First-principles data

1. tetragonal CsAgO in I4/mmm: r2SCAN+rVV10 atomic volume 26.2 Å^3/atom [experiment: volume = 26.96 Å³/atom (diffraction)]